{"compound": "MoSb", "space_group": "P63/mmc", "method": "RPBE", "density of states within about 0.2 eV of the Fermi energy [states/eV per atom]": 0.614}
{"compound": "ordered Si0.125Ge0.875", "space_group": "#156", "method": "DFT (PBEsol)", "heat of formation [eV atom⁻¹]": 0.02}
{"compound": "LaBiAl2O6 (lanthanum bismuth aluminum oxide)", "space_group": "#132", "system": "biaxially strained by -1% in the (001) plane", "method": "PET-OMat-S (machine-learned potential)", "strain energy Es [meV per atom]": 2.120, "direction-averaged in-plane stress σip (positive for tension) [GPa]": -3.132}
{"compound": "NiNbPAs", "space_group": "Pnma", "method": "DFT (PBE)", "magnetic moment per atom [μB per atom]": 0.00}
{"compound": "Mo3FeN4 (molybdenum iron nitride)", "space_group": "#10", "system": "+3% [010] uniaxial strain", "method": "DFT (PBEsol)", "magnetic moment per atom [μB per atom]": 0.31}
{"compound": "CrTaC2", "space_group": "P4/mmm", "method": "DFT (PBEsol)", "wavenumber of the lowest-lying optical phonon at the Brillouin zone centre (negative if imaginary) [cm^-1]": 174.8}
{"compound": "InGaAlAs3 (indium gallium aluminum arsenide)", "space_group": "#44", "system": "lattice fixed to that of InGaAlP3", "method": "HSE06@PBE", "calculated VBM–CBM gap [eV]": 1.80}
{"compound": "ordered Cd0.2Hg0.4Zn0.4Te", "space_group": "#44", "method": "DFT (PBE)", "heat of formation [eV atom⁻¹]": -0.33}
{"compound": "TiSi3O8", "space_group": "C2/m", "system": "+2.25% biaxial strain in the (010) plane", "method": "DFT (PBE)", "average volume per atom [Å³ per atom]": 9.0}
{"compound": "Ca2TiReO6 (calcium titanium rhenium oxide)", "space_group": "#225", "method": "DFT (PBEsol)", "average volume per atom [Å³ per atom]": 11.7}
{"compound": "PbCsI2Br perovskite", "space_group": "#123", "method": "DFT (PBEsol)", "average volume per atom [Å³ per atom]": 46.1, "expt.": "PbCsI2Br (P21/m): volume 48.16 Å³/atom (295 K, diffraction)"}
{"compound": "hcp Au", "space_group": "P63/mmc", "system": "+5.4% shear strain between [1-100] and [0001]", "method": "DFT (PBE)", "density of states within about 0.2 eV of the Fermi energy [states/eV per atom]": 0.310, "mean Fermi velocity ⟨vF⟩ [10⁵ m/s]": 12.66, "shearing stress (τ) [GPa]": 1.040}
{"compound": "MgZnO2", "space_group": "R-3m", "method": "LDA+U", "E − E(P-4m2) [meV per atom]": -43.05}
{"compound": "GaSe", "system": "sheet, -1% biaxial strain in its plane", "method": "revPBE", "ionization energy [eV]": 5.76}
{"compound": "SnMgS2 (tin magnesium sulfide)", "space_group": "#107", "method": "PBE+D3(BJ)", "remark": "without LO-TO splitting", "highest phonon wavenumber at q = 0 (without LO–TO splitting) [cm^-1]": 337}
{"compound": "ordered Ga0.75Al0.25N", "space_group": "#26", "system": "uniaxial [100] strain of +3%, laterally clamped", "method": "DFT (PBE)", "mean nearest-neighbour (NN) spacing [angstrom]": 1.952, "shortest N–X distance (X in the first shell) [angstrom]": 1.912, "largest N–ligand distance in the first coordination shell [angstrom]": 2.002}
{"compound": "Ga4PAs3", "space_group": "Cm", "method": "LAK", "average volume per atom [Å³ per atom]": 23.2}
{"compound": "Nb2CN", "space_group": "#74", "method": "DFT-LDA", "calculated VBM–CBM gap [eV]": 0.00}
{"compound": "ordered BeTe0.75Se0.25", "space_group": "#215", "method": "PET-OMAD-S (machine-learned potential)", "average volume per atom [Å³ per atom]": 20.8}
{"compound": "Ga2AlSbN2As2", "space_group": "P3m1", "method": "MACE-MPA-0 (machine-learned potential)", "average volume per atom [Å³ per atom]": 17.8}
{"compound": "InBNAs", "space_group": "P-6m2", "method": "RPBE+D3", "CBM effective mass [m_0]": 0.19}
{"compound": "AuCuSn2", "space_group": "Pnnm", "system": "-1% uniaxial strain along [001]", "method": "CHGNet 0.3.0 (machine-learned potential)", "average volume per atom [Å³ per atom]": 21.6}
{"compound": "Si2GeSb4", "space_group": "#11", "method": "DFT (PBEsol)", "density of states within about 0.4 eV of the Fermi energy [states/eV per atom]": 0.351}
{"compound": "1T-titanium(IV) selenide", "method": "LDA (VWN)", "density of states within about 0.2 eV of the Fermi energy [states/eV per atom]": 0.329, "mean Fermi velocity ⟨vF⟩ [10⁵ m/s]": 4.256}
{"compound": "In3GaO6", "space_group": "R3", "system": "+0.8% biaxial strain in the (10-10) plane", "method": "CHGNet 0.3.0 (machine-learned potential)", "strain energy Es [meV per atom]": 0.874, "direction-averaged in-plane stress σip (positive for tension) [GPa]": 1.480}
{"compound": "ordered SrZr0.5Hf0.5O3", "space_group": "#25", "method": "SevenNet-0+D3(BJ) (machine-learned potential)", "heat of formation [eV atom⁻¹]": -3.40}
{"compound": "Ru3Rh", "space_group": "P-6m2", "method": "r2SCAN meta-GGA", "average volume per atom [Å³ per atom]": 13.6}
{"compound": "PtLa2GeO6", "space_group": "#148", "system": "lattice fixed to that of La2PtSiO6", "method": "DFT (PBEsol)", "mean nearest-neighbour (NN) spacing [angstrom]": 2.012, "avg. NN distance at the Ge site (6 neighbors) [angstrom]": 1.894}
{"compound": "Ba2NbSnO6 (barium niobium tin oxide)", "space_group": "#123", "method": "DFT (PBE)", "density ρ [g/cm^3]": 6.513, "mean nearest-neighbour (NN) spacing [angstrom]": 2.231, "unit cell dimension a [angstrom]": 4.193, "lattice parameter c [angstrom]": 8.444, "avg. NN distance at the Nb site (6 neighbors) [angstrom]": 2.052}
{"compound": "PbTi2HfO6 (lead titanium hafnium oxide)", "space_group": "#123", "method": "rSCAN", "density of states within about 0.2 eV of the Fermi energy [states/eV per atom]": 0.264}
{"compound": "ordered HfVGe0.5Si0.5", "space_group": "#99", "method": "r2SCAN meta-GGA", "calculated VBM–CBM gap [eV]": 0.00}
{"compound": "Rh2O3(II)-type diindium trioxide", "method": "r²SCAN+D3(BJ)", "calculated smallest direct gap [eV]": 1.341, "expt.": "In2O3 (cubic, Ia-3): band gap 2.8 eV"}